Calculated properties

| Compound | Space group | System | Functional | Calculated band gap [eV] | measured |
|---|---|---|---|---|---|
| Al1 Ge1 Sr1 | P-6m2 | - | r2SCAN+rVV10 | 0.00 | band gap 0 eV (a metal, no gap) |
| BeF2 | Fm-3m | - | GW (G0W0 from PBEsol) | 9.65 | - |
| rock salt SrTe | Fm-3m | P = 4 GPa | HSE06@PBE | 2.11 | SrTe (Fm-3m) at ambient pressure: smallest direct gap 3.6 eV (optical spectroscopy) |
| lime (CaO) | - | P = 8 GPa | GW (G0W0 from PBE) | 5.90 | CaO (Fm-3m) at ambient pressure: band gap 6.9 eV (direct, from optical data) |
| cuprite (Cu<sub>2</sub>O) | - | uniaxial ε_[001] = +1.5%, ε<sub>⊥</sub> = 0 | HSE03 | 1.77 | unstrained Cu2O (cuprite, Pn-3m): band gap 2.17 eV (single crystal, 1.2 K, optical absorption) |
| AlB2-type VB2 | P6/mmm | +1.5% uniaxial strain along [11-20], other dimensions held | PBEsol | 0.00 | unstrained VB2 (P6/mmm): band gap 0 eV (a metal, no gap) |
| KInSe2 | I4/mcm | - | LDA | 1.65 | KInSe2 (C2/c): band gap 2.71 eV (film, UV/visible spectroscopy) |
| WZ AlAs | - | - | GW (G0W0 from PBE) | 2.39 | AlAs (F-43m): band gap 2.16 eV (approximate) |
| hcp Cd | - | shear strain of +1.5% between the [0001] and [11-20] directions | PBE | 0.00 | unstrained Cd (P63/mmc): band gap 0 eV (a metal, no gap) |
| ordered In<sub>0.5</sub>Al<sub>0.5</sub>P | P-4m2 | at the lattice parameters of GaAlP<sub>2</sub> | LDA | 1.26 | In0.5Al0.5P (alloy, F-43m): smallest direct gap 2.61 eV (film, 6e+17 carriers per cm³, p-type cladding layer in laser structure, photoreflectance) |
| Al5 Cu1 Ta2 | P4/mmm | - | r2SCAN | 0.00 | - |
| K2 S1 | Fm-3m | P = 6 GPa | GW (G0W0 from PBE) | 4.71 | - |